Within DFT (PBEsol), the (0001) surface of hexagonal Cu$_3$Sn [P6$_3$/mmc, hexagonal] (d$_{slab}$ = 6.5 Å) is found to have a work function φ of 4.61 eV. The (100) surface of tetragonal YRu$_2$Si$_2$ [I4/mmm, tetragonal] (d$_{slab}$ = 6.2 Å) was studied in DFT (r2SCAN), where its work function φ equals 4.40 eV. An ultrathin sheet of rhombohedral Bi$_3$Se$_4$ [R$\bar{3}$m, rhombohedral] (thickness of 2 layers) was studied in DFT (LDA), where its work function φ equals 4.80 eV. Within DFT (PBE), a neutral missing selenium atom (VSe) (site 2 of 4) in a sheet of TaNbWSe$_4$S$_2$ (periodic cell with 27 atoms) is found to have a work function φ of 5.22 eV. Within vdW-DF, the (0001) surface of hexagonal MnZn$_3$ [P6$_3$/mmc, hexagonal] (d$_{slab}$ = 8.7 Å) is found to have a work function φ of 4.03 eV. The (110) surface of YInN2 [P4/mmm] (7.2 Å film) was studied in DFT (PBEsol), where its work function φ equals 3.90 eV. The (100) surface of orthorhombic PtNiSi$_2$ [Pmn2$_1$, orthorhombic] (d$_{slab}$ = 3.5 Å) was studied in DFT (PBE), where its work function φ equals 4.56 eV. Within BLYP, the (100) surface of orthorhombic HfPtGe$_2$ [Pmn2$_1$, orthorhombic] (d$_{slab}$ = 5.7 Å) is found to have a work function φ of 4.06 eV. As measured, C (graphene, P63/mmc) has a work function of 4.6 eV (monolayer). Within DFT (LDA), a sheet of rhombohedral graphite (C) [R-3m] (1 layer) is found to have a work function φ of 4.49 eV. Within DFT (PBEsol), a (10-10) film of MoC (about 8 Å thick, with As for the outermost C) is found to have a work function φ of 4.98 eV. Within DFT (r2SCAN), the (100) surface of Zr2Ti2NbN5 [C2/m] (13.4 Å film) is found to have a work function φ of 3.71 eV. Within DFT (PBEsol), the (110) surface of B2 AlPt [Pm-3m] (6.5 Å film) is found to have a work function φ of 4.84 eV. The (100) surface of tetragonal NbSiAs [P4/nmm, tetragonal] (d$_{slab}$ = 3.5 Å) was studied in DFT (r2SCAN), where its work function φ equals 4.30 eV. The (001) surface of orthorhombic FeCo$_2$ [Cmcm, orthorhombic] (d$_{slab}$ = 10.2 Å) was studied in DFT (PBEsol), where its work function φ equals 5.12 eV. Within DFT (PBEsol), a (100) film of HgIn2 (about 9 Å thick, with Au for the outermost Hg) is found to have a work function φ of 4.16 eV. A (0001) thin film of Co (about 10 Å thick, with copper in place of the outermost cobalt) was studied in DFT (PBEsol), where its work function φ equals 5.09 eV.